Simulation summary

Compound & Symmetry & experiment & Method & Result \\
\hline
rhombohedral BaCN2 & R-3m & BaCN2 (tetragonal, I4/mcm): highest zone-centre phonon 1960 cm⁻¹ (powder, FT-IR) & r²SCAN & highest Γ-point phonon frequency without LO–TO splitting 2002 1/cm; position of the strongest Raman peak between 120 and 400 cm⁻¹ 205 1/cm; scattering efficiency S of the strongest band at Raman shifts from 120 to 400 cm⁻¹ 791.4 10⁻⁹ per cm and steradian; Raman efficiency summed over all non-longitudinal modes between 120 and 400 cm⁻¹ 791.4 10⁻⁹ per cm and steradian; integrated intensity of the strongest Raman peak between 120 and 400 cm⁻¹ relative to the whole spectrum 88 % \\
monoclinic NaVWO6 & Cm & - & r²SCAN & highest Γ-point phonon frequency without LO–TO splitting 1002 1/cm; position of the strongest Raman peak between 120 and 400 cm⁻¹ 121 1/cm; scattering efficiency S of the strongest band at Raman shifts from 120 to 400 cm⁻¹ 198.1 10⁻⁹ per cm and steradian; Raman efficiency summed over all non-longitudinal modes between 120 and 400 cm⁻¹ 1016.2 10⁻⁹ per cm and steradian; integrated intensity of the strongest Raman peak between 120 and 400 cm⁻¹ relative to the whole spectrum 11 % \\
rhombohedral LiCa2IO6 & R-3 & - & r²SCAN & highest Γ-point phonon frequency without LO–TO splitting 735 1/cm; position of the strongest Raman peak between 700 and 1400 cm⁻¹ 735 1/cm; scattering efficiency S of the strongest band at Raman shifts from 700 to 1400 cm⁻¹ 404.3 10⁻⁹ per cm and steradian; Raman efficiency summed over all non-longitudinal modes between 700 and 1400 cm⁻¹ 404.3 10⁻⁹ per cm and steradian; integrated intensity of the strongest Raman peak between 700 and 1400 cm⁻¹ relative to the whole spectrum 65 % \\
tetragonal K2HfCl6 & I4/m & - & r2SCAN+rVV10 & highest Γ-point phonon frequency without LO–TO splitting 339 1/cm; position of the strongest Raman peak between 120 and 400 cm⁻¹ 171 1/cm; scattering efficiency S of the strongest band at Raman shifts from 120 to 400 cm⁻¹ 140.0 10⁻⁹ per cm and steradian; Raman efficiency summed over all non-longitudinal modes between 120 and 400 cm⁻¹ 345.3 10⁻⁹ per cm and steradian; area fraction of the most intense Raman band in the 120–400 cm⁻¹ range among all bands above 50 cm⁻¹ (excluding longitudinal modes) 39 % \\
orthorhombic SnBrCl & Pnma & - & r2SCAN+rVV10 & highest Γ-point phonon frequency without LO–TO splitting 214 1/cm \\
cubic MgIn2Cl4 & Fd-3m & - & r²SCAN & highest Γ-point phonon frequency without LO–TO splitting 336 1/cm; position of the strongest IR band 321 1/cm; strength of the most intense infrared absorption line normalised to the summed strength of all lines 64 %; maximum IR mode intensity 980 km/mol per formula unit; total integrated infrared absorption intensity per unit volume 6.91 km/mol per Å³ \\
Rb4(N3)3I & P4/mbm & - & r2SCAN+rVV10 & highest Γ-point phonon frequency without LO–TO splitting 2111 1/cm; scattering efficiency S of the strongest band at Raman shifts from 120 to 400 cm⁻¹ 223.4 10⁻⁹ per cm and steradian; Raman efficiency summed over all non-longitudinal modes between 120 and 400 cm⁻¹ 594.5 10⁻⁹ per cm and steradian; integrated intensity of the strongest Raman peak between 120 and 400 cm⁻¹ relative to the whole spectrum 30 % \\
orthorhombic YRh2Zn3 & Cmmm & - & r²SCAN & highest Γ-point phonon frequency without LO–TO splitting 287 1/cm; wavenumber of the softest optical phonon -24 1/cm \\
scheelite CaWO4 & - & highest zone-centre phonon 912 cm⁻¹ (scheelite, quoted from earlier observation) & r²SCAN & highest Γ-point phonon frequency without LO–TO splitting 925 1/cm; position of the strongest Raman peak between 120 and 400 cm⁻¹ 333 1/cm; scattering efficiency S of the strongest band at Raman shifts from 120 to 400 cm⁻¹ 133.5 10⁻⁹ per cm and steradian; Raman efficiency summed over all non-longitudinal modes between 120 and 400 cm⁻¹ 298.5 10⁻⁹ per cm and steradian; integrated intensity of the strongest Raman peak between 120 and 400 cm⁻¹ relative to the whole spectrum 15 % \\
hexagonal YPd2Zn3 & P6/mmm & - & r²SCAN & highest Γ-point phonon frequency without LO–TO splitting 249 1/cm; wavenumber of the softest optical phonon 78 1/cm; frequency of Y vibrating in phase with its periodic images 117 1/cm \\
LiIr2Ge & Fm-3m & - & r²SCAN & highest Γ-point phonon frequency without LO–TO splitting 487 1/cm; wavenumber of the softest optical phonon 157 1/cm; phonon ω_rms 278 1/cm \\
KTaO3 & Fd-3m & KTaO3 (Pm-3m): highest zone-centre phonon 543 cm⁻¹ (powder, 300 K, infrared reflectivity) & r²SCAN & highest Γ-point phonon frequency without LO–TO splitting 881 1/cm; position of the strongest Raman peak between 120 and 400 cm⁻¹ 348 1/cm; scattering efficiency S of the strongest band at Raman shifts from 120 to 400 cm⁻¹ 50.9 10⁻⁹ per cm and steradian; Raman efficiency summed over all non-longitudinal modes between 120 and 400 cm⁻¹ 80.9 10⁻⁹ per cm and steradian; integrated intensity of the strongest Raman peak between 120 and 400 cm⁻¹ relative to the whole spectrum 30 % \\
LiN & P4/mbm & - & r²SCAN & highest Γ-point phonon frequency without LO–TO splitting 1560 1/cm; wavenumber of the softest optical phonon 136 1/cm; phonon ω_rms 568 1/cm \\
tetragonal TaMoH3 & P4/nmm & - & r²SCAN & highest Γ-point phonon frequency without LO–TO splitting 1365 1/cm; wavenumber of the softest optical phonon 87 1/cm; frequency of H vibrating in phase with its periodic images 1257 1/cm \\
monoclinic AlCl3 & C2/m & - & r2SCAN+rVV10 & highest Γ-point phonon frequency without LO–TO splitting 449 1/cm; position of the strongest Raman peak between 120 and 400 cm⁻¹ 310 1/cm; scattering efficiency S of the strongest band at Raman shifts from 120 to 400 cm⁻¹ 131.0 10⁻⁹ per cm and steradian; Raman efficiency summed over all non-longitudinal modes between 120 and 400 cm⁻¹ 170.3 10⁻⁹ per cm and steradian; integrated intensity of the strongest Raman peak between 120 and 400 cm⁻¹ relative to the whole spectrum 76 % \\
hexagonal ScSi2 & P6/mmm & - & r²SCAN & highest Γ-point phonon frequency without LO–TO splitting 447 1/cm; wavenumber of the softest optical phonon 139 1/cm; phonon ω_rms 251 1/cm \\